| Crystal | Symmetry | System | Functional | Remark | Volume per atom [A^3/atom] | measured |
|---|---|---|---|---|---|---|
| Cr₂Rh | Fd3̄m, cubic | - | DFT-PBEsol | - | 12.0 | - |
| IrAl5 | P4/mmm | - | DFT-r2SCAN | - | 15.3 | - |
| AuAlSn | P4₂/mmc, tetragonal | 1/1 SL | DFT-r2SCAN | - | 21.6 | - |
| Sc₄Os₃Ru₃Co₂ | R3̄m, rhombohedral | 1/1 SL | DFT-PBEsol | - | 15.3 | - |
| Mo₂IrPt₅ | Amm2, orthorhombic | - | DFT-r2SCAN | - | 15.2 | - |
| Ti₄Ga₂GeC | P3̄m1, trigonal | 1/1 SL | DFT-PBEsol | - | 14.7 | - |
| ordered Hf₀.₅Zr₀.₅GeSe₄ | I4̄, tetragonal | - | PET-OMAD-S (machine-learned potential) | - | 22.3 | - |
| rutile GeO₂ | - | - | vdW-DF3-opt1 | - | 9.5 | volume 9.21 Å³/atom (diffraction) |
| Fe2Pd4CuAg | P4/mmm | 1 + 1 superlattice | MACE-MPA-0 (machine-learned potential) | - | 14.6 | - |
| LiHg₂InS₄ | I4̄, tetragonal | - | DFT-PBEsol | - | 23.9 | - |
| Au₄In₄SnBi | P3m1, trigonal | 2/2 SL | SevenNet-l3i5 (machine-learned potential) | - | 25.8 | - |
| W₂IrPt | P2/m, monoclinic | 2/2 SL | SevenNet-0 (machine-learned potential) | - | 15.5 | - |
| Zn₂Sn₂Ge₂P₂BiAs | P1, triclinic | 1/1 SL | DFT-r2SCAN | - | 23.4 | - |
| BaBiN3 | Pm-3m | - | r2SCAN+SOC | - | 16.8 | - |
| ZrGe₂ | Cmcm, orthorhombic | - | DFT-r2SCAN | - | 18.2 | volume 17.78 Å³/atom (diffraction) |
| AgHgGa₂O₄ | P6̄m2, hexagonal | - | SevenNet-l3i5 (machine-learned potential) | - | 13.1 | - |
| Cs₂PtH₂ | I4/mmm, tetragonal | - | DFT-HSE06 | - | 27.1 | - |
| Nb₂Mo₂C₃ | R3m, rhombohedral | 4/4 SL | DFT (LDA) | - | 11.5 | - |
| Zr₂Ge | I4/mcm, tetragonal | - | DFT-r2SCAN | - | 20.0 | - |
| ordered BaGa₃Si₀.₅Ge₀.₅ | Amm2, orthorhombic | 1/1 SL | DFT-PBEsol | - | 22.0 | - |
| rock-salt TaC | Fm3̄m, cubic | - | DFT-PBEsol | - | 10.9 | volume 11.04 Å³/atom (diffraction) |
| PbTe | P6₃/mmc, hexagonal | - | DFT (LDA) | - | 32.7 | PbTe (Fm-3m): volume 29.18 Å³/atom (diffraction) |
| TiRhCu₄ | F4̄3m, cubic | - | PET-OMat-S (machine-learned potential) | - | 12.9 | - |
| ordered ScHf₀.₅Zr₀.₅N₂ | P4/mmm, tetragonal | 2/2 SL | DFT-r2SCAN | - | 11.6 | - |
| Zr₃Ta₃AlIr | R3, rhombohedral | 1/1 SL | MACE-MPA-0 (machine-learned potential) | - | 18.7 | - |
| Ga₂GeTe | R3̄m, rhombohedral | - | PET-OMat-S (machine-learned potential) | - | 22.5 | - |
| Ca₂ZrSiO₆ | P4/mmm, tetragonal | 2/2 SL | AM05 | - | 11.8 | - |
| BaAg2Al | Cmcm | - | PET-OMat-S (machine-learned potential) | - | 26.6 | - |
| ordered IrSi₀.₅Ge₀.₅P | Pm, monoclinic | 1/1 SL | mBEEF | doubtful: the cell isn't fully relaxed | 15.1 | - |
| Li₄AgAuSb₂ | P4̄m2, tetragonal | 1/1 SL | DFT-r2SCAN | - | 17.8 | - |
| MnCo₃Ga₄ | P4/mmm, tetragonal | - | BEEF-vdW | - | 12.5 | - |
| IrSnS | P21/c | - | r2SCAN+SOC | - | 18.9 | - |